Calculated properties

1. Ca2TcO4 (No. 139): MACE-MPA-0 (machine-learned potential) volume 12.9 Å³/atom
2. Cd6S5Te (R3), at 1.5 GPa: Stillinger-Weber (force field) volume 25.6 Å³/atom
3. CuAgSb2O4 (No. 1): DFT-PBEsol (remark: doubtful: it relaxed to a cell whose proportions differ from the given one's by over 8%) volume 16.4 Å³/atom
4. GdGa2 (P6/mmm), +1% uniaxial strain along [1-100]: DFT-PBEsol volume 20.7 Å³/atom; vs lab value: unstrained GdGa2 (P6/mmm): volume = 21.30 Å³/atom (diffraction)
5. Cr2W5 (No. 12), (010) biaxial strain, ε = +2.4%: DFT-r2SCAN volume 15.2 Å³/atom
6. Ba2FePbO6 (No. 225): DFT-r2SCAN (remark: not the ground state) volume 13.9 Å³/atom
7. Nb2Co2GaBi (I-42d): DFT-r2SCAN volume 16.9 Å³/atom
8. LaCoGe3 (No. 107), (001) biaxial strain, ε = -2%: PET-OMat-S (machine-learned potential) volume 18.5 Å³/atom; vs lab value: unstrained LaCoGe3 (I4mm): volume = 18.67 Å³/atom (diffraction)
9. YSb2O4Cl (No. 123): BLYP+U volume 17.0 Å³/atom
10. Co2Ga2Ge (P-3m1), +2% biaxial strain in the (0001) plane: DFT-PBEsol volume 13.7 Å³/atom
11. SrCa4Ag5 (No. 123): DFT-HSE06 volume 27.3 Å³/atom
12. GeSi5C5Sn (No. 25): r²SCAN+rVV10 volume 12.6 Å³/atom
13. TaWSSe3 (No. 164), under 8 GPa: r²SCAN+rVV10 volume 18.6 Å³/atom
14. Na2ScRuO6 (Fm-3m): DFT (LDA) volume 11.6 Å³/atom
15. LiCa2RuO6 (No. 87): DFT-HSE06 volume 11.0 Å³/atom
16. BaRhWO6 (No. 149): DFT-PBEsol volume 14.9 Å³/atom
17. Fe5CoPt6 (No. 71): DFT-r2SCAN volume 13.8 Å³/atom
18. HgTeSe2 (No. 12): rev-vdW-DF2 volume 27.5 Å³/atom
19. Ag4CdHgBr8 (Amm2): DFT (LDA) volume 28.2 Å³/atom
20. β-Al2TiO5 (No. 63): DFT-r2SCAN volume 10.1 Å³/atom
21. RuAg2O2F4 (C2/m): DFT-PBEsol volume 15.6 Å³/atom
22. LaNiO2 (No. 123), uniaxial strain ∥ [001]: +1.6%: HISS volume 13.3 Å³/atom
23. LuNiGa5 (P4/mmm): r²SCAN+SOC volume 16.5 Å³/atom
24. TiZn2Al5 (C2/m), +1% biaxial strain in the (010) plane: MACE-MPA-0 (machine-learned potential) (remark: doubtful) volume 15.5 Å³/atom
25. MoAl2SbO8 (No. 65): DFT-PBEsol (remark: not the ground state) volume 10.2 Å³/atom
26. Ca3BeN2O (No. 123): TM volume 14.3 Å³/atom
27. Rh2Mg2Sn (P-3m1): vdW-DF3-opt1 volume 18.3 Å³/atom
28. SrAlB2O6 (No. 148), under 6 GPa: DFT-PBEsol volume 10.2 Å³/atom
29. FeB4 (Pnnm), +1% uniaxial strain along [010]: OFR2 volume 7.2 Å³/atom; vs lab value: unstrained FeB4 (Pnnm): volume = 7.28 Å³/atom (diffraction)
30. MgHgGe2P4 (I-4), -2.4% uniaxial strain along [001]: SevenNet-0+D3(BJ) (machine-learned potential) volume 21.8 Å³/atom
31. ErLuNi2Ga4 (No. 38): DFT-r2SCAN volume 16.5 Å³/atom
32. C8H12N4 (No. 2): rVV10 volume 9.2 Å³/atom; vs lab value: volume = 9.86 Å³/atom (183 K, diffraction)